First-principles data

DFT (LDA) predicts that TlYTe2 [R-3m] (cell parameters taken from KYTe2) has a calculated band gap of 0.25 eV.
HSE06@PBE gives InGaN2 [R-3m] (-1% biaxial strain in the (0001) plane) a calculated band gap of 1.68 eV. When In0.5Ga0.5N (alloy, wurtzite, P63mc) is measured, the band gap is 1.75 eV (film, 295 K, optical absorption).
rSCAN predicts that B2PSb [P-4m2] (under 6 GPa) has a calculated band gap of 0.68 eV.
DFT-PBEsol gives NaLi2Sb [Fm-3m] (under 7.5 GPa) a calculated band gap of 0.75 eV.
rSCAN predicts that RbO3Br [R3m] has a calculated band gap of 4.11 eV.
RPBE+D3(BJ) predicts that Al3NP2 [P3m1] has a calculated band gap of 0.15 eV.
PBE0@PBE predicts that NaTlO2 [R-3m] (ε_biax = -2% in the (0001) plane) has a calculated band gap of 2.54 eV.
DFT (LDA) gives NaTaAs2 [R-3m] a calculated band gap of 0.00 eV.
DFT-PBEsol gives GaInBP3 [P3m1] a calculated band gap of 0.21 eV.
HSE06@PBE gives zincblende AlP [F-43m] (-1% uniaxial deformation along [001]) a calculated band gap of 2.22 eV. Experiment gives unstrained AlP (F-43m) a band gap of 2.45 eV (300 K, indirect absorption edge).
DFT (LDA) gives scheelite-type CaMoO4 [I41/a] a calculated band gap of 3.47 eV. Experiment gives it a band gap of 3.79 eV (tetragonal scheelite, powder, UV-vis diffuse reflectance).
SCAN gives Ta2CSi [Pmm2] a calculated band gap of 0.00 eV.
hybrid DFT (HSE06) predicts that cubic AlAs has a calculated band gap of 2.12 eV. Measurements on AlAs (F-43m) find a band gap of 2.16 eV (298 K).
PBE+rVV10L gives HfTiWC2 [R3m] (cell parameters taken from HfVWC2) a calculated band gap of 0.00 eV.
GW (G0W0 from PBEsol) predicts that NaCl-type LiBr has a calculated band gap of 7.36 eV. Experimentally, it has an optical gap of 7.2 eV (lowest absorption peak).
RPBE predicts that cubic Laves phase HfW2 has a calculated band gap of 0.00 eV.
GW (G0W0 from PBE) predicts that cubic CdTe (+3.6% biaxial strain parallel to (001), zero out-of-plane strain) has a calculated band gap of 1.06 eV. Experimentally, unstrained CdTe (cubic, F-43m) has a band gap of 1.45 eV.
PBEsol+SOC predicts that NbRu2 [I4/mmm] has a calculated band gap of 0.00 eV.
hybrid DFT (HSE06) predicts that YScNi2Bi2 [P-4m2] has a calculated band gap of 0.27 eV.
DFT (LDA) predicts that TaNb [P4/nmm] has a calculated band gap of 0.00 eV.
PBE+rVV10L gives fluorite-type CoSi2 [Fm-3m] (-0.75% uniaxial strain along [001]) a calculated band gap of 0.00 eV.
DFT (r2SCAN) predicts that NaNCO [R3m] (ε_biax = -2% in the (11-20) plane) has a calculated band gap of 4.97 eV.
PW91 predicts that LiBO2 [I-42d] (+1.5% biaxial strain in the (001) plane) has a calculated band gap of 7.41 eV. Measurements on unstrained LiBO2 (P21/c) find an optical gap of 7.56 eV (vacuum-UV transmission cutoff).
hybrid DFT (HSE06) predicts that Ba2NCl [R-3m] has a calculated band gap of 1.89 eV.
DFT-PBE gives sphalerite ZnSe a calculated band gap of 1.15 eV. Experimentally, ZnSe (F-43m) has a band gap of 2.8 eV (0 K).
HSEsol predicts that CaMg2As2 [P-3m1] has a calculated band gap of 1.82 eV.
LDA+SOC predicts that PtCu2Al [Fm-3m] has a calculated band gap of 0.00 eV.
mBJ gives hexagonal La2O2S [P-3m1] (at 2 GPa) a calculated band gap of 3.97 eV.
r²SCAN+rVV10 gives AlBAs2 [R3m] a calculated band gap of 0.68 eV.
HSE06@PBE predicts that AlBN2 [R3m] (ε_biax = +0.8% in the (0001) plane) has a calculated band gap of 4.50 eV.
PBE0 gives HfNiGe [F-43m] a calculated band gap of 1.41 eV.
WC predicts that Cu3AgI4 [P-43m] has a calculated band gap of 1.05 eV.